{"formula": "CsCl-type RuGa", "lab value": "volume 13.64 Å³/atom (diffraction)", "xc": "PET-MAD (a learned potential that was trained on r2SCAN), at its own relaxed structure and not DFT's", "volume [Å³ per atom]": 13.5}
{"formula": "C40 tantalum disilicide", "sg": "P6422, #181", "lab value": "volume 14.47 Å³/atom (diffraction)", "xc": "r2SCAN-L", "volume [Å³ per atom]": 14.5}